Computed values

crystal, space group, system, method, remark, result, experiment
cubic BaSrCrTaO₆, "F4̄3m, No. 216", at 6 GPa, DFT (r2SCAN), not the ground state, net magnetic moment μ 0.30 μB per atom, -
In4Al4P3As5, Cm, -, r²SCAN+D3(BJ)-ATM, -, calculated E_g^dir 1.445 eV, -
tetragonal Ga₂GeSe, "I4̄2d, No. 122", -, r²SCAN+D3(BJ), -, highest Γ-point phonon frequency of the simulation cell 301.0 cm^-1, -
tetragonal TaHfRu₆, "P4/mmm, No. 123", -, DFT-PBEsol, -, mean atomic volume 14.6 Å3/atom, -
hexagonal NaIrTe₂, "P6₃/mmc, No. 194", (0001) in-plane biaxial strain of +0.75%, DFT-PBEsol, -, mean atomic volume 25.9 Å3/atom, -
Nb3Rh, Pm-3n, -0.75% biaxial strain in the (001) plane, hybrid DFT (HSE06), -, min. optical phonon freq. at Γ (imag. as negative) 109.3 cm^-1, -
B33 NiTi, -, (001) in-plane biaxial strain of -1.5%, HSEsol, -, min. optical phonon freq. at Γ (imag. as negative) 172.3 cm^-1, -
triclinic In₂AlGaSe₄, "P1, No. 1", (001) in-plane biaxial strain of -0.8%, DFT (r2SCAN), -, ΔE vs. the undeformed cell 0.745 meV/atom; mean biaxial stress (tension positive) -0.469 GPa, -
rhombohedral Pb₃SnS₄, "R3̄m, No. 166", -, PET-OMAD-S (machine-learned potential), without LO-TO splitting, top zone-centre optical mode 220 cm^-1, -
Y3RhAl3Sn2, P-62m, -, DFT-PBEsol, -, mean atomic volume 21.2 Å3/atom, -
orthorhombic B₅N₃PAs, "Imm2, No. 44", -, SG4, -, Debye temperature from elastic wave velocities 1161 K, -
cubic ordered FeSi₀.₂₅Ge₀.₇₅, "Im3̄m, No. 229", -, PET-OMat-S (machine-learned potential), -, incompressibility 196 GPa, -
tetragonal ordered Hf₀.₈Zr₀.₂, "I4/m, No. 87", -, DFT-PBEsol, -, average DOS within approximately ±0.2 eV of the Fermi level 1.433 states/eV per atom; arithmetic mean of the Voigt and Reuss shear moduli 43.39 GPa; isotropic Young's modulus in the Voigt–Reuss–Hill (VRH) scheme 114.4 GPa; c11 152.1 GPa; c12 73.39 GPa; c13 88.44 GPa, -
trigonal Hf₂SnS₂Se₄, "P3m1, No. 156", -, rVV10, -, calculated energy gap 0.35 eV, -
orthorhombic Na₂TiO₃, "Imm2, No. 44", -, hybrid DFT (HSE06), -, calculated energy gap 5.18 eV, -
BaNb2O6, C2/m, -1.6% uniaxial strain along [001], HISS+SOC, -, "calculated E_g^dir 5.990 eV; ΔE vs. the undeformed cell 1.734 meV/atom; uniaxial stress (+ tensile, − compressive) -2.285 GPa", "unstrained BaNb2O6 (C2221): band gap 3.77 eV (powder, diffuse reflectance)"